Calculated properties

Within PET-OMat-S (machine-learned potential), HgS [P63mc] (started as P63mc (form 1)) is found to have a C44 of 14.02 GPa, an isotropic Poisson ratio (VRH) of 0.347, a polycrystalline longitudinal elastic wave velocity v_l of 3.127 km s⁻¹, a transverse acoustic velocity v_T in polycrystalline form of 1.512 km s⁻¹ and a Θ_D (elastic) of 168.6 K. Measurements on HgS (cinnabar, P3121) find a longitudinal speed of sound of 2.4 km/s and a transverse speed of sound of 1.27 km/s. Measurements on HgS (phase not stated) find a Debye temperature of 152 K (calorimetric, extrapolated to 0 K). Within GGA-PBE, CsSrBr3 [Pnma] ((001) in-plane biaxial strain of +1%) (remark: doubtful) is found to have a direction-averaged hole mass m_h (harmonic mean) of 4.445 m_0. Within HSE06@PBE, InGaO3 [R32] is found to have a calculated band gap of 3.22 eV. Experiment gives InGaO3 (β-Ga2O3 type, C2/m) a band gap of 3.3 eV (approximate). Within HSE, Ba2TiRuO6 [Fm-3m] (relaxed from Fm-3m) is found to have a calculated band gap of 0.00 eV. Within GGA-PBE, Au2ZnSnTe4 [I-42m] (shear strain of +3.38% between the [110] and [001] directions) is found to have a D(E_F) of 0.196 states/eV per atom. LiSiNO [Pca21] (-3.6% uniaxial strain along [010], other dimensions held) was studied in GGA-PBE, where its electron band mass equals 0.49 m_0. Within GGA-PBEsol, AgZn [R-3m] (remark: doubtful) is found to have a Fermi velocity averaged over the Fermi surface of 12.01 10⁵ m/s. Within GGA-PBE, W2PtNi [Pmmm] is found to have a bulk modulus of 276 GPa. Within RPBE, YNbO4 [Pmc21] is found to have a calculated minimum direct band gap of 2.989 eV. Experimentally, YNbO4 (monoclinic fergusonite, C2/c) has a band gap of 4.56 eV (powder, 300 K, diffuse reflectance). Within GW (G₀W₀@PBE), ε-FeSi (12 GPa) (remark: doubtful: the step to a band edge, which was taken from another method's bands, may not hold here) is found to have a calculated band gap of 0.19 eV. Experiment gives FeSi (cubic B20, P213) at ambient pressure a band gap of 0.07 eV (single crystal, infrared reflectivity). Within GGA-PBEsol, ScAlO3 [C2/c] is found to have a formation energy from the elements of -3.46 eV per atom. Within GGA-PBE, MoRe [P3m1] (4 GPa) is found to have an a of 2.765 Å, a c of 9.214 Å, a crystal density of 15.36 g/cm3, a mean nearest-neighbour distance of 2.734 Å, a min. Mo–1NN distance of 2.765 Å and a first-shell Mo bond distance (max.) of 2.885 Å. Within GGA-PBEsol, hexagonal WSi2 is found to have an isotropic shear modulus μ (Hill approximation) of 157.0 GPa, an aggregate Young's modulus Y (VRH) of 385.2 GPa, a C11 of 452.5 GPa, a C12 of 87.00 GPa, a C13 of 149.4 GPa and a C33 of 440.7 GPa. Measurements on WSi2 (I4/mmm) find a shear modulus of 204 GPa. Measurements on WSi2 (tetragonal, I4/mmm) find a Young's modulus of 438 GPa. InAl3P3As [Pmm2] was studied in GGA-PBEsol, where its calculated minimum direct band gap equals 1.462 eV. Within GGA-PBE, a sheet of NbWTe4 is found to have a lowest q = 0 optical phonon frequency ν_opt (minus sign if imaginary) of 66.43 1/cm. Within MACE-MPA-0 (machine-learned potential), Ta2IrCo5 [Amm2] is found to have an isotropic shear modulus μ (Hill approximation) of 105.0 GPa, an aggregate Young's modulus Y (VRH) of 277.3 GPa, an isotropic Poisson ratio (VRH) of 0.321, a polycrystalline longitudinal elastic wave velocity v_l of 5.366 km s⁻¹, a transverse acoustic velocity v_T in polycrystalline form of 2.756 km s⁻¹ and a Θ_D (elastic) of 393.4 K. Within GGA-PBEsol, Hf4CN3 [I4/mmm] (16 GPa) is found to have a volume per atom of 11.0 A^3/atom. Within DFT-LDA, a nanosheet of MoSe2 (-1.2% in-plane uniaxial strain perpendicular to the shortest lattice vector) (remark: doubtful) is found to have an electron band mass of 0.66 m_0. Within PET-OMAD-S (machine-learned potential), a sheet of HfZrS4 (-1.5% biaxial strain in its plane) is found to have a strain energy per atom of 4.823 meV/atom and a mean normal membrane stress (tension positive) of -1.405 N/m. Within PET-OMAD-S+D3(BJ) (machine-learned potential), ordered Hf0.5Zr0.5Cl4 [P2] is found to have a bulk modulus of 14 GPa. Within AM05, GeSc2SeTe3 [Imm2] ((100) in-plane biaxial strain of +4.5%) is found to have a calculated band gap of 0.34 eV. Within rev-vdW-DF2, Mn2AsCl [P4mm] (shear strain of +3% between the [110] and [001] directions) is found to have a net magnetization of 0.00 μB/atom. HfSe2 [Pa-3] was studied in DFT-LDA (remark: doubtful: it includes the strain energy of another functional's geometry), where its relative energy (octahedral 1T polymorph taken as zero) equals 294.2 meV/atom. Ga2PCl [R-3m] was studied in PET-OMat-S (machine-learned potential), where its C11 equals 70.94 GPa, its C12 equals 36.82 GPa, its C13 equals 36.01 GPa, its C33 equals 71.44 GPa and its C44 equals -5.31 GPa.